## Si5GeSb8 (Pm)
GGA-PBEsol results
atomic volume: 31.5 A^3/atom

## monoclinic In3Al2N4Sb (Cm)
PET-OMAD-S (machine-learned potential) results
frequency of the lowest Γ-point optical mode (negative values denote imaginary frequencies): 65.88 cm⁻¹

## Li2InPb (Fm-3m), +1% biaxial strain in the (001) plane
r²SCAN results
strain energy per atom: 0.539 meV/atom
average in-plane stress (tensile positive): 0.432 GPa

## orthorhombic Ba3HfTi2O9 (Amm2), -2.4% uniaxial strain along [001]
SevenNet-l3i5+D3(BJ) (machine-learned potential) results
atomic volume: 13.5 A^3/atom

## orthorhombic W2MoSi6 (C222)
GGA-PBEsol results
length of lattice vector a: 4.573 Å
unit-cell edge length b: 7.930 Å
lattice parameter c: 6.590 Å
mass density: 8.784 g/cm3
avg. NN distance rNN: 2.555 Å
shortest W nearest-neighbour distance: 2.570 Å

## rhombohedral La2GaInO6 (R-3)
LDA results
atomic volume: 12.4 A^3/atom

## monoclinic In3AlB2N6 (Cm)
PBE0@PBE results
theoretical band-gap energy: 2.40 eV

## monoclinic Co3NiSi8 (C2/m), +1.5% biaxial strain in the (100) plane
GGA-PBEsol results
length of lattice vector a: 12.37 Å
unit-cell edge length b: 3.820 Å
lattice parameter c: 6.616 Å
mass density: 4.970 g/cm3
avg. NN distance rNN: 2.299 Å
shortest Co nearest-neighbour distance: 2.283 Å

## cubic perovskite SrSnO3
GGA-PBEsol results
atomic volume: 13.4 A^3/atom
expt.: SrSnO3 (Pnma): volume = 13.13 Å³/atom (diffraction)

## alpha-HgI2 (P42/nmc), -1.2% biaxial strain in the (001) plane
PBE+D3(BJ) results
frequency of the lowest Γ-point optical mode (negative values denote imaginary frequencies): 13.45 cm⁻¹

## trigonal InGaAlP3 (P3m1)
GGA-PBEsol results
mass density: 3.844 g/cm3
avg. NN distance rNN: 2.384 Å
length of lattice vector a: 3.956 Å
lattice parameter c: 9.704 Å
mean distance d_avg of the 4 nearest atoms from the P site: 2.425 Å

## CaZn3O4 (Amm2), -1% biaxial strain in the (010) plane
MACE-MPA-0+D3(BJ) (machine-learned potential) results
strain energy per atom: 1.499 meV/atom
average in-plane stress (tensile positive): -1.731 GPa

## orthorhombic ordered Sn0.25Ge0.75O2 (Pmmm), +3% biaxial strain in the (001) plane
GGA-PBE results
length of lattice vector a: 3.085 Å
unit-cell edge length b: 6.653 Å
lattice parameter c: 6.463 Å
mass density: 5.817 g/cm3
avg. NN distance rNN: 1.972 Å
shortest Ge nearest-neighbour distance: 1.938 Å

## Sc3GaO6 (R3)
PBE0 results
theoretical smallest valence-to-conduction band gap at the same k-point: 6.947 eV

## low-temperature GeS2 (Fdd2)
HSE06 results
theoretical band-gap energy: 3.48 eV
expt.: GeS2 (phase not stated): band gap = 3.4 eV

## TiAl (Cmmm)
r²SCAN results
mass density: 3.869 g/cm3
avg. NN distance rNN: 2.812 Å
length of lattice vector a: 3.976 Å
unit-cell edge length b: 3.978 Å
lattice parameter c: 4.062 Å
mean distance d_avg of the 14 nearest atoms from the Ti site: 2.996 Å
expt.: TiAl (P4/mmm): density = 3.9 g/cm³